According to r2SCAN, spinel Mg2GeO4 has a lattice constant a of 8.242 Å, a density of 4.396 g/cm³, a mean distance to the nearest neighbour of 1.864 Å and a mean distance from Ge to its 4 nearest neighbours of 1.786 Å. Experimentally, it has a = 8.255 Å (spinel) and a density of 4.38 g/cm³ (spinel).
According to r2SCAN, AgZn2InS4 (I-42m, No. 121) has a lattice constant a of 5.587 Å, a lattice constant c of 11.24 Å, a density of 4.561 g/cm³ and a mean distance to the nearest neighbour of 2.389 Å.
At the r2SCAN level, AgCuGa (P-6m2, No. 187) shows a lattice constant a of 4.277 Å, a lattice constant c of 2.807 Å, a density of 9.005 g/cm³ and a mean distance to the nearest neighbour of 2.582 Å.
According to r2SCAN, wurtzite SiC (under uniaxial strain of +1.6% in the [1-100] direction) has a lattice constant a of 3.109 Å, a lattice constant c of 5.042 Å, a density of 3.185 g/cm³, a mean distance to the nearest neighbour of 1.888 Å, a shortest distance from C to its first shell of neighbours of 1.888 Å and a longest distance from C to its first shell of neighbours of 1.900 Å. When unstrained SiC (2H (wurtzite), P63mc) is measured, a = 3.08, c = 5.05 Å. When unstrained SiC (2H wurtzite, P63mc) is measured, the density is 3.2 g/cm³ (single crystal, X-ray density, X-ray diffraction).
According to PBEsol, InSb2Te (P-1, No. 2) ((010) biaxial strain, ε = -0.5%) has a lattice constant a of 4.268 Å, a lattice constant b of 6.894 Å, a lattice constant c of 8.960 Å, a density of 6.914 g/cm³, a mean distance to the nearest neighbour of 2.929 Å and a shortest distance from Sb to its first shell of neighbours of 2.911 Å.
At the r2SCAN level, YScGaN3 (P3m1, No. 156) shows a lattice constant a of 3.248 Å, a lattice constant c of 7.752 Å, a density of 5.758 g/cm³, a mean distance to the nearest neighbour of 2.251 Å, a shortest distance from N to its first shell of neighbours of 2.196 Å and a longest distance from N to its first shell of neighbours of 2.363 Å.
At the r2SCAN level, shirokshinite (KNaMg2Si4O10F2) (under uniaxial strain of -1.5% in the [100] direction) shows a lattice constant a of 5.212 Å, a lattice constant b of 9.128 Å, a lattice constant c of 10.25 Å, a density of 2.920 g/cm³, a mean distance to the nearest neighbour of 1.788 Å and a shortest distance from Si to its first shell of neighbours of 1.584 Å.
At the HSE06 level, CdHgZn2S4 (R3m, No. 160) (under uniaxial strain of -3% in the [11-20] direction) shows a lattice constant a of 4.003 Å, a lattice constant c of 39.77 Å, a density of 5.279 g/cm³, a mean distance to the nearest neighbour of 2.407 Å, a shortest distance from Hg to its first shell of neighbours of 2.504 Å and a longest distance from Hg to its first shell of neighbours of 2.525 Å.
At the r2SCAN level, PdNiAs (P-62m) shows a lattice constant a of 6.173 Å, a lattice constant c of 3.757 Å, a density of 9.644 g/cm³ and a mean distance to the nearest neighbour of 2.429 Å. In experiments on PdNiAs (majakite), the density is 10.42 g/cm³ (X-ray density).
At the r2SCAN level, AuAl (P-6m2, No. 187) shows a lattice constant a of 3.898 Å, a lattice constant c of 2.814 Å, a density of 10.04 g/cm³ and a mean distance to the nearest neighbour of 2.654 Å. Measurements on AuAl (monoclinic B31, P21/m) find a density of 10.7 g/cm³.
At the r2SCAN level, BeSe (P42/mnm, No. 136) (under uniaxial strain of +2% in the [001] direction) shows a lattice constant a of 6.241 Å, a lattice constant c of 3.743 Å, a density of 4.009 g/cm³, a mean distance to the nearest neighbour of 2.234 Å, a shortest distance from Se to its first shell of neighbours of 2.234 Å and a longest distance from Se to its first shell of neighbours of 2.262 Å. In the lab, unstrained BeSe (sphalerite, F-43m) shows a density of 4.315 g/cm³.
According to r2SCAN, Sr4SbPBr2 (I-4m2, No. 119) (at 2 gigapascals) has a lattice constant a of 6.293 Å, a lattice constant c of 13.00 Å, a density of 4.278 g/cm³, a mean distance to the nearest neighbour of 3.070 Å, a shortest distance from Br to its first shell of neighbours of 3.147 Å and a longest distance from Br to its first shell of neighbours of 3.318 Å.
At the PBEsol level, Hf2N2S (Immm) shows a lattice constant a of 3.492 Å, a lattice constant b of 4.123 Å, a lattice constant c of 11.37 Å, a density of 8.459 g/cm³ and a mean distance to the nearest neighbour of 2.221 Å.
At the r2SCAN level, AlIn3P4 (P-43m, No. 215) (under uniaxial strain of -2% in the [111] direction) shows a lattice constant a of 5.773 Å, a density of 4.276 g/cm³, a mean distance to the nearest neighbour of 2.437 Å, a shortest distance from In to its first shell of neighbours of 2.528 Å, a longest distance from In to its first shell of neighbours of 2.546 Å and a mean transverse strain of 0.463 %.
According to HSE06, Rb5AgO2Te (P4/mmm, No. 123) has a lattice constant a of 5.666 Å, a lattice constant c of 9.662 Å, a density of 3.720 g/cm³ and a mean distance to the nearest neighbour of 2.671 Å.
At the HSE06 level, Mg3HgTe4 (P-43m, No. 215) (at 4 gigapascals) shows a lattice constant a of 6.301 Å, a density of 5.205 g/cm³, a mean distance to the nearest neighbour of 2.721 Å, a shortest distance from Mg to its first shell of neighbours of 2.713 Å, a longest distance from Mg to its first shell of neighbours of 2.713 Å and a change in volume of -8.401 %.
According to PBEsol, Heusler TiFe2Ga has a lattice constant a of 5.752 Å, a density of 8.004 g/cm³, a mean distance to the nearest neighbour of 2.490 Å and a mean distance from Ga to its 8 nearest neighbours of 2.491 Å. Experimentally, TiFe2Ga (Fm-3m) has a = 5.854 Å (diffraction).
At the r2SCAN+D3(BJ) level, CH5NO2 (Pc, No. 7) (at 2 gigapascals) shows a lattice constant a of 3.418 Å, a lattice constant b of 4.557 Å, a lattice constant c of 8.877 Å, a density of 1.515 g/cm³, a mean distance to the nearest neighbour of 1.099 Å and a shortest distance from C to its first shell of neighbours of 1.106 Å. Experimentally, CH5NO2 (Pc) has a = 3.775, b = 4.674, c = 9.095 Å (single crystal, 200 K, single-crystal X-ray diffraction, on the paper's own axes).
According to HSE06, Cd3ZnSe3Te (Pm, No. 6) ((010) biaxial strain, ε = -2.4%) has a lattice constant a of 6.922 Å, a lattice constant b of 4.459 Å, a lattice constant c of 7.335 Å, a density of 5.628 g/cm³, a mean distance to the nearest neighbour of 2.568 Å and a shortest distance from Cd to its first shell of neighbours of 2.634 Å.
According to PBEsol, alpha-cristobalite SiO2 (P43212) has a lattice constant a of 5.047 Å, a lattice constant c of 7.038 Å, a density of 2.226 g/cm³ and a mean distance to the nearest neighbour of 1.620 Å. Experiment gives it a = 4.97, c = 6.93 Å (α-cristobalite, 298 K) and a density of 2.3 g/cm³ (low cristobalite, 296 K).
According to r2SCAN, A15 Fe has a lattice constant a of 4.578 Å, a density of 7.733 g/cm³, a mean distance to the nearest neighbour of 2.356 Å, a shortest distance from Fe to its first shell of neighbours of 2.289 Å and a longest distance from Fe to its first shell of neighbours of 2.803 Å. In experiments on Fe (Im-3m), the density is 7870 kg/m³ (at STP).
According to r2SCAN, Ta2WSiC4 (P3m1, No. 156) ((0001) biaxial strain, ε = +0.8%) has a lattice constant a of 3.277 Å, a lattice constant c of 11.15 Å, a density of 9.961 g/cm³, a mean distance to the nearest neighbour of 1.981 Å, a shortest distance from C to its first shell of neighbours of 1.908 Å and a longest distance from C to its first shell of neighbours of 2.161 Å.
According to r2SCAN, B2 RuGa (Pm-3m, No. 221) has a lattice constant a of 3.001 Å, a density of 10.50 g/cm³, a mean distance to the nearest neighbour of 2.599 Å and a mean distance from Ga to its 8 nearest neighbours of 2.599 Å. As measured, it has a = 3.01 Å (diffraction).
According to r2SCAN, MgB2S4 (I4/m, No. 87) has a lattice constant a of 6.862 Å, a lattice constant c of 5.193 Å, a density of 2.365 g/cm³, a mean distance to the nearest neighbour of 2.021 Å and a mean distance from S to its 2 nearest neighbours of 1.932 Å.